Calculated properties

jervisite (NaScSi2O6) was studied in r²SCAN (remark: without LO-TO splitting), where its top zone-centre optical mode equals 1031 1/cm.
Within HSE06, Na2BaMg(CO3)2F2 [P-3m1] (remark: without LO-TO splitting) is found to have a top zone-centre optical mode of 1520 1/cm.
Li2Pb2Te3 [R-3m] was studied in r²SCAN+rVV10 (remark: without LO-TO splitting), where its top zone-centre optical mode equals 292 1/cm.
Within r²SCAN, LuBO3 [R3] (remark: without LO-TO splitting) is found to have a top zone-centre optical mode of 1239 1/cm.
ScNb3WSe8 [P63/mmc] was studied in r²SCAN (remark: without LO-TO splitting), where its top zone-centre optical mode equals 325 1/cm.
K2AuAs [Cmcm] was studied in HSE06 (remark: without LO-TO splitting), where its top zone-centre optical mode equals 212 1/cm.
Co2AsP3 [P21] was studied in r²SCAN (remark: without LO-TO splitting), where its top zone-centre optical mode equals 477 1/cm.
Within r²SCAN, Li2BaGeSe4 [I-42m] (remark: without LO-TO splitting) is found to have a top zone-centre optical mode of 305 1/cm.
potassium metatantalate (KTaO3) [Pm-3m] was studied in r²SCAN+rVV10 (remark: without LO-TO splitting), where its top zone-centre optical mode equals 541 1/cm. Measurements on it find a highest zone-centre phonon of 543 cm⁻¹ (powder, 300 K, infrared reflectivity).
Within r²SCAN, NiThS2 [P3m1] (remark: without LO-TO splitting) is found to have a top zone-centre optical mode of 328 1/cm.
Within r²SCAN, α-sodium disulphide (remark: without LO-TO splitting) is found to have a top zone-centre optical mode of 478 1/cm. Measurements on Na2S2 (P63/mmc) find a highest zone-centre phonon of 450 cm⁻¹ (powder, Raman).
Within r²SCAN, holmium digermanate pyrochlore (remark: without LO-TO splitting) is found to have a top zone-centre optical mode of 764 1/cm.
ScC2O3 [C2/m] was studied in r²SCAN+rVV10 (remark: without LO-TO splitting), where its top zone-centre optical mode equals 1860 1/cm.
CuSb5S8 [P-1] was studied in r²SCAN+rVV10 (remark: without LO-TO splitting), where its top zone-centre optical mode equals 341 1/cm.
BiSbS3 [R3m] was studied in r²SCAN (remark: without LO-TO splitting), where its top zone-centre optical mode equals 275 1/cm.
Within r²SCAN, Na2(ClO4)Cl [P4/nmm] (remark: without LO-TO splitting) is found to have a top zone-centre optical mode of 1125 1/cm.
Within r²SCAN, LiMgVO4 [Cmcm] (remark: without LO-TO splitting) is found to have a top zone-centre optical mode of 885 1/cm.
Within r²SCAN, LiCaBr3 [Imm2] (remark: without LO-TO splitting) is found to have a top zone-centre optical mode of 244 1/cm.
wurtzite beryllium monoxide [P63mc] was studied in r²SCAN (remark: without LO-TO splitting), where its top zone-centre optical mode equals 897 1/cm. When it is measured, the highest zone-centre phonon is 1097 cm⁻¹ (bromellite, Raman).
Cs2KBiCl6 [R-3] was studied in r²SCAN+rVV10 (remark: without LO-TO splitting), where its top zone-centre optical mode equals 271 1/cm.
Within r²SCAN, Na2LiAlF6 [R-3] (remark: without LO-TO splitting) is found to have a top zone-centre optical mode of 604 1/cm.
Within r²SCAN, Nd8Ti9O24S6 [C2/m] (remark: without LO-TO splitting) is found to have a top zone-centre optical mode of 950 1/cm.
MgBeF4 [I-4] was studied in r²SCAN (remark: without LO-TO splitting), where its top zone-centre optical mode equals 811 1/cm.
LiSnBr3 [R3c] was studied in r²SCAN+rVV10 (remark: without LO-TO splitting), where its top zone-centre optical mode equals 267 1/cm.
InGaSe3 [P61] was studied in r²SCAN (remark: without LO-TO splitting), where its top zone-centre optical mode equals 269 1/cm.
Within HSE06, LiHg2TaF8 [C2/c] (remark: without LO-TO splitting) is found to have a top zone-centre optical mode of 696 1/cm.
Within HSE06, Mg2NF [I41/amd] (remark: without LO-TO splitting) is found to have a top zone-centre optical mode of 585 1/cm.
Be2VO3F3 [C2] was studied in LDA (remark: without LO-TO splitting), where its top zone-centre optical mode equals 1086 1/cm.
NaTh2N3 [Immm] was studied in r²SCAN+rVV10 (remark: without LO-TO splitting), where its top zone-centre optical mode equals 517 1/cm.
MoTeO6 [Pc] was studied in r²SCAN (remark: without LO-TO splitting), where its top zone-centre optical mode equals 1022 1/cm.
Within r²SCAN, Na5TaO5 [C2/c] (remark: without LO-TO splitting) is found to have a top zone-centre optical mode of 765 1/cm.
Within r²SCAN, NaTaO3 [R3m] (remark: without LO-TO splitting) is found to have a top zone-centre optical mode of 603 1/cm.